{"formula": "CsK2ScV2O8", "sg": "P-3m1", "xc": "DFT-PBE", "remark": "doubtful", "orientationally averaged effective hole mass (harmonic average) [m₀]": 3.073}
{"formula": "NiCuAl2", "sg": "Cm", "xc": "DFT-PBE", "smallest interatomic separation [angstrom]": 2.482}
{"formula": "InGa2P3", "sg": "Cm", "xc": "DFT-r2SCAN", "mean atomic volume [Å^3/atom]": 21.9}
{"formula": "Zr3SnO8", "sg": "R-3", "xc": "DFT-PBEsol", "B0 [GPa]": 234}
{"formula": "Na9Sb2P", "sg": "Immm", "xc": "PET-MAD-S 1.6 (machine-learned potential)", "speed of sound (shear waves, polycrystal) [km/s]": 2.359, "ΘD (elastic) [K]": 268.4}
{"formula": "diarsenic trisulfide", "sg": "C2/m", "case": "Si substituting for As (Si_As) (6-fold site), 1 of 12 replaced", "xc": "r2SCAN+D3(BJ)-ATM", "calculated largest energy gap near the Fermi level [eV]": 0.792, "calculated E_LUMO − E_HOMO [eV]": 0.000, "experiment": "undoped As2S3 (monoclinic alpha (orpiment), P21/c): band gap 2.7 eV (optical absorption)"}
{"formula": "(11-20) LiPd surface", "sg": "P-6m2", "case": "8.2-Å-thick slab", "xc": "DFT-PBE", "calculated energy gap [eV]": 0.00}
{"formula": "Ti5Al2C3 MAX phase", "xc": "AM05", "density of states N(E) averaged over approximately EF ± 0.4 eV [states/eV per atom]": 0.360}
{"formula": "(101) BaMn2P2 surface", "sg": "I4/mmm", "case": "3.6-Å-thick slab", "xc": "DFT-r2SCAN", "density of states N(E) averaged over approximately EF ± 0.2 eV [states/eV per atom]": 0.566, "spin polarisation in the vicinity of the Fermi level [%]": 6.40, "largest on-site spin moment [μB]": 3.016}
{"formula": "Pt2SeSTe2", "sg": "P3m1", "xc": "PBE+D3(BJ)", "mean atomic volume [Å^3/atom]": 21.0}
{"formula": "CaF2-type cobalt disilicide", "xc": "DFT-r2SCAN", "density of states N(E) averaged over approximately EF ± 0.4 eV [states/eV per atom]": 0.316}
{"formula": "Zn2PI", "sg": "P3m1", "xc": "DFT-PBEsol", "lattice parameter a [angstrom]": 4.028, "lattice parameter c [angstrom]": 7.153, "mass density [g/cm³]": 4.768, "average nearest-neighbor distance [angstrom]": 2.397, "smallest interatomic separation [angstrom]": 2.249}
{"formula": "cobalt triantimonide skutterudite", "case": "neutral Sb vacancy (V_Sb), 32 atoms per supercell", "xc": "DFT-PBEsol", "total magnetic moment per cell [μB]": 1, "largest on-site spin moment [μB]": 0.458}
{"formula": "periclase (magnesia)", "case": "(001) face, 6.3-Å-thick slab", "xc": "WC", "remark": "doubtful: it includes the strain energy of another functional's geometry", "surface energy [J/m2]": 0.97, "experiment": "surface energy 1.2 J/m² (rock-salt, (001) face)"}
{"formula": "γ-indium(II) selenide", "sg": "R3m", "xc": "PBE+D3(BJ)", "formation enthalpy [eV/atom]": -0.48, "experiment": "formation enthalpy -118 kJ/mol (rhombohedral, 298 K)"}
{"formula": "Al2B3N5", "sg": "Cm", "case": "neutral Al vacancy (V_Al) (site 2 of 2), 30 atoms per supercell", "xc": "r2SCAN+rVV10", "remark": "doubtful: the moment doesn't fit the electron count, so bands are partly filled on this k-mesh", "total magnetic moment per cell [μB]": 1.13, "largest on-site spin moment [μB]": 0.409}
{"formula": "(001) rock-salt rubidium chloride surface", "case": "9.8-Å-thick slab", "xc": "PBE+D3", "remark": "doubtful: it includes the strain energy of another functional's geometry", "surface energy [J/m2]": 0.20}
{"formula": "dicobalt silicide", "sg": "Pnma", "case": "neutral Co vacancy (V_Co) (site 1 of 2), Si-rich limit, 24-atom supercell", "xc": "DFT-PBE", "ΔEf [eV]": 0.45}
{"formula": "Au3Cd2", "sg": "C2/m", "case": "(001) surface, 9.5 Å film", "xc": "DFT-PBE", "remark": "doubtful: the k-mesh, or the interpolation on it, may be too coarse", "density of states N(E) averaged over approximately EF ± 0.2 eV [states/eV per atom]": 0.307}
{"formula": "GaAl2P2As", "sg": "P3m1", "case": "Zn substituting for Al (Zn_Al) (next to 3 As and 1 P), 1 of 8 replaced", "xc": "DFT-PBEsol", "ΔE_sub [eV]": 1.17}
{"formula": "Ga6SeS5", "sg": "Cm", "xc": "PBE+D3(BJ)", "calculated energy gap [eV]": 1.30}
{"formula": "Y2ScSb3", "sg": "Immm", "xc": "MACE-MPA-0 (machine-learned potential)", "formation enthalpy [eV/atom]": -1.07}
{"formula": "CdZnSi2O6", "sg": "R3", "case": "neutral native Si interstitial (Si_i), 40 atoms per supercell", "xc": "HSE06@PBE", "calculated largest energy gap near the Fermi level [eV]": 1.890, "calculated E_LUMO − E_HOMO [eV]": 1.474}
{"formula": "InGa2Al2AsSb4", "sg": "C2", "xc": "DFT-r2SCAN", "mean atomic volume [Å^3/atom]": 28.9}
{"formula": "(11-20) Hg2SeTe surface", "sg": "P3m1", "case": "9.1-Å-thick slab", "xc": "DFT-r2SCAN", "electron affinity (EA) [eV]": 4.58}
{"formula": "monoclinic ZrO2", "sg": "P21/c", "case": "(010) surface, 5.2 Å film", "xc": "DFT-PBE", "calculated energy gap [eV]": 2.16, "experiment": "bulk ZrO2 (P21/c): band gap 5.3 eV"}
{"formula": "niobium(IV) selenide", "case": "neutral Nb vacancy (V_Nb) in a sheet, Nb-rich limit, 36-atom supercell", "xc": "PET-MAD-S 1.6 (machine-learned potential)", "ΔEf [eV]": 3.57}
{"formula": "SrNdCrO4", "sg": "I4mm", "xc": "DFT-PBEsol", "net magnetization [Bohr magnetons per atom]": 0.86}
{"formula": "fergusonite lutetium orthotantalate", "sg": "C2/c", "case": "Sr substituting for Lu (Sr_Lu), 1 of 4 replaced", "xc": "DFT-PBE", "remark": "doubtful", "total magnetic moment per cell [μB]": 0.899, "largest on-site spin moment [μB]": 0.073}
{"formula": "AlGaO3", "sg": "R3c", "xc": "DFT-PBEsol", "formation enthalpy [eV/atom]": -2.51}
{"formula": "AlInO3", "sg": "R3c", "xc": "DFT (LDA)", "formation enthalpy [eV/atom]": -2.56}
{"formula": "Se2S", "sg": "C2", "xc": "rev-vdW-DF2", "me* [m₀]": 0.20}